First-principles data

## B11 TiAu [P4/nmm]
MACE-MPA-0 (a learned potential that was trained on PBE), at its own relaxed structure and not DFT's results
formation enthalpy: -0.4 eV per atom

## hcp Mg [P63/mmc]
rVV10 results
remark: without LO-TO splitting
highest-frequency Γ mode without LO–TO splitting: 255 cm-1
experiment: highest zone-centre phonon = 7.23 THz (hcp, 290 K, Γ3+ mode, from force-constant fit to measured phonon data)

## KEuSiS₄ [P2₁, no. 4]
DFT-LDA results
Eu spin moment: 6.42 μ_B

## C15 ZrV₂
DFT (PBE) results
longitudinal sound speed cl: 4.83 km/s
transverse sound velocity: 1.12 km/s
ΘD: 149 K
experiment: Debye temperature = 230 K (from the room-temperature elastic constants, on a polycrystal)

## CeVO4 [I41/amd]
revPBE results
V/N: 15 A^3/atom
experiment: volume = 14.73 Å³/atom (diffraction)

## copper aluminate spinel
PBE+D3 results
a-axis length: 8.107 Å
experiment: a = 8.064 Å (spinel)

## LFP [Pnma, no. 62]
HSE06 hybrid DFT results
theoretical direct gap Eg^dir: 4.18 eV

## chalcopyrite silver indium telluride
DFT (PBEsol) results
a-axis length: 6.432 Å
c-axis lattice parameter: 12.763 Å
experiment: a = 6.42, c = 12.59 Å (chalcopyrite, 298 K)